Calculated properties

compound  symmetry  system  theory  remark  result  measured
Al<sub>3</sub>Ga<sub>2</sub>In<sub>2</sub>Sb<sub>7</sub>  I-4m2  -  PET-OMAD-S (machine-learned potential)  -  elastic stiffness constant C<sub>44</sub> 31.49 GPa; Poisson's ratio ν<sub>H</sub> in the Hill approximation 0.276; hardness (Vickers, empirical estimate) 3.690 GPa; aggregate compressional wave velocity V<sub>P</sub> 3.940 km/s; polycrystalline transverse sound velocity 2.193 km/s; elastic Debye temperature θ<sub>D</sub> 233.0 K  -
Li2TaNbO6  R-3  +0.75% uniaxial strain along [0001]  HSE06@PBE  -  calculated minimum direct band gap 4.851 eV  -
TaTiSiGe  Pmn2<sub>1</sub>  -  LDA  -  calculated E<sub>gap</sub> 0.00 eV  -
Cd3SeTe2  Cm  +1% uniaxial strain along [001]  PBEsol  -  mean atomic volume 32.2 A^3/atom  -
orthorhombic germanium(II) sulfide  Pnma  -1.5% biaxial strain parallel to (100)  LDA  -  harmonic average of the effective mass of holes over crystal directions 0.417 m0  unstrained GeS (orthorhombic layered, Pnma): hole mass 1.59 m_e (along b, 77 K, ARPES)
TiZrBa<sub>2</sub>O<sub>6</sub>  P4/mmm  +3% biaxial strain parallel to (110)  PBE0  -  calculated E<sub>gap</sub> 4.11 eV  unstrained TiZrBa2O6 (alloy, Pm-3m): band gap 3.3 eV (diffuse reflectance)
Mo<sub>2</sub>TlScO<sub>8</sub>  P-3m1  -1.2% axial strain in the [0001] direction  LDA  -  calculated minimum direct band gap 3.384 eV  -
VMn<sub>2</sub>BiO<sub>7</sub>  Cm  -2% biaxial strain parallel to (001)  PBE  -  highest spin magnetic moment among all atomic sites 3.575 μB; ΔE vs. the undeformed cell 8.289 meV atom⁻¹; mean in-plane stress σ<sub>∥</sub> (positive = tensile) -5.176 GPa  -
diantimony trisulfide  -  isolated sheet, uniaxial strain ε<sub>yy</sub> = +2%, y in-plane and ⊥ shortest lattice vector  HSE06  -  CBM depth below vacuum 3.91 eV  -
W<sub>3</sub>NbSi<sub>8</sub>  Cmmm  -  PBE  doubtful: the k-mesh, or the interpolation on it, may be too coarse  density of electronic states g(E) within roughly 0.4 eV on either side of the Fermi level 0.232 states/eV per atom  -
ZnSbS  Pnma  -  PET-OMat-S (machine-learned potential)  -  incompressibility 31 GPa  -
SnNbPb<sub>2</sub>O<sub>6</sub>  P4/mmm  -  PBE  -  mean atomic volume 14.1 A^3/atom  -